Calculated properties

[sX-LDA] Cs₂HfBr₅I (space group I4mm, no. 107), ε_biax = -1% in the (110) plane: calculated lowest direct bandgap = 3.284 eV
[r2SCAN] ordered PbS₀.₂Se₀.₈ (space group Immm, no. 71): calculated lowest direct bandgap = 0.670 eV
[HSE06] Sr3ZnTaNbO9 (space group P3m1): calculated lowest direct bandgap = 4.916 eV
[HSE06] Ag₇Zr₆F₃₁ (space group R3̄, no. 148), uniaxial [112̄0] strain of +0.5%: calculated lowest direct bandgap = 4.931 eV, E(ε) − E(0) = 0.086 meV/atom, stress along the uniaxial loading direction (positive for tension) = 0.398 GPa
[HSE06] LuCuO₂ (space group R3̄m, no. 166), uniaxial [11̄00] strain of -2.4%: calculated lowest direct bandgap = 4.126 eV, E(ε) − E(0) = 4.760 meV/atom, stress along the uniaxial loading direction (positive for tension) = -3.974 GPa
[mBJ] ordered Cd₀.₂Zn₀.₈Se₀.₆Te₀.₄ (space group Cm, no. 8): calculated lowest direct bandgap = 1.939 eV
[evGW0@r²SCAN] Sr₃PbS₄ (space group P4/mmm, no. 123): calculated lowest direct bandgap = 2.255 eV
[PBEsol] V₂O₅ (vanadium pentoxide) (space group I4/mmm, no. 139): calculated lowest direct bandgap = 0.364 eV; vs observed: V2O5 (Pmmn): smallest direct gap 2.3 eV (powder, diffuse reflectance)
[MN12-SX] 1T-hafnium diselenide (space group P3̄m1, no. 164): calculated lowest direct bandgap = 2.294 eV, hole effective mass (harmonic mean over directions) = 0.291 m_0; vs observed: smallest direct gap 2.02 eV (1T, reflectivity)
[HSEsol] CH3Br (space group Cmc21): calculated lowest direct bandgap = 6.011 eV
[evGW@r²SCAN] ZnSnAsP (space group I2₁2₁2₁, no. 24), uniaxial [100] strain of +2.4%: calculated lowest direct bandgap = 1.068 eV
[mBEEF] Al₂Ge₂O₇ (space group C2/c, no. 15): calculated lowest direct bandgap = 4.408 eV
[sX-LDA] As4SO7 (space group P-1), at 1.5 GPa: calculated lowest direct bandgap = 3.637 eV
[HSE06+D3(BJ)] ordered Ga₀.₈₇₅Al₀.₁₂₅Te₀.₃₇₅Se₀.₆₂₅ (space group P3m1, no. 156), ε_biax = -0.75% in the (0001) plane: calculated lowest direct bandgap = 1.568 eV
[HSE12s] antiperovskite Ca3SnO (space group Pm-3m): calculated lowest direct bandgap = 0.399 eV
[r²SCAN0] Na2InH5 (space group P4/mmm): calculated lowest direct bandgap = 2.653 eV
[HSE12] NaLiZnS₂ (space group P3m1, no. 156): calculated lowest direct bandgap = 3.405 eV, hole effective mass (harmonic mean over directions) = 0.757 m_0; vs observed: NaLiZnS2 (alloy, P-3m1): band gap 3.41 eV (UV-Vis transmission)
[HSE06] H₈As₂ClF (space group F4̄3m, no. 216): calculated lowest direct bandgap = 6.193 eV
[DD-PBE0] C2Cl3N (space group P21/c), at 1.5 GPa: calculated lowest direct bandgap = 7.564 eV
[HSE06] RbYBiH (space group R3m, no. 160): calculated lowest direct bandgap = 2.333 eV
[LDA] C₄H₄I₂HgN₂ (space group C2/c, no. 15): calculated lowest direct bandgap = 1.585 eV
[HSE06] CO₂ (carbon dioxide) (space group P4₂/mnm, no. 136), external pressure of 4 GPa: calculated lowest direct bandgap = 9.262 eV
[GW (G₀W₀@r²SCAN)] AuCl3 (space group P21/c), -0.5% biaxial strain in the (001) plane: calculated lowest direct bandgap = 3.682 eV
[PBEsol+U+SOC] CaSnCl₆ (space group R3̄, no. 148), with the lattice vectors of CaTiCl₆: calculated lowest direct bandgap = 2.907 eV
[DSH] RbSbF₄ (space group C2, no. 5), with the lattice vectors of CsSbF₄: calculated lowest direct bandgap = 8.387 eV
[r2SCAN] ordered Ag₂Sn₀.₅Si₀.₅STe₂ (space group Cm, no. 8), uniaxial [010] strain of +2.4%: calculated lowest direct bandgap = 0.571 eV
[HSE06] CdPb₄Se₅ (space group I4/mmm, no. 139), ε_biax = +1% in the (110) plane: calculated lowest direct bandgap = 1.138 eV, hole effective mass (harmonic mean over directions) = 0.222 m_0, E(ε) − E(0) = 1.950 meV/atom, direction-averaged in-plane stress σip (positive for tension) = 1.056 GPa
[TASK] 3R-molybdenum disulfide (space group R3m, no. 160), +4.5% shear, axes [112̄0] and [0001]: calculated lowest direct bandgap = 2.009 eV
[r2SCAN] Cd₂AlNS₂ (space group Cmc2₁, no. 36): calculated lowest direct bandgap = 2.107 eV
[r²SCAN+rVV10] LiCuIn₂Se₂S₂ (space group C2, no. 5): calculated lowest direct bandgap = 0.998 eV
[PBEsol] GeI2 (space group P63mc): calculated lowest direct bandgap = 1.906 eV; vs observed: GeI2 (P-3m1): band gap 2.59 eV (optical measurement)
[HSE06] ordered Ga₀.₅Sc₀.₅N (space group P3̄m1, no. 164): calculated lowest direct bandgap = 3.116 eV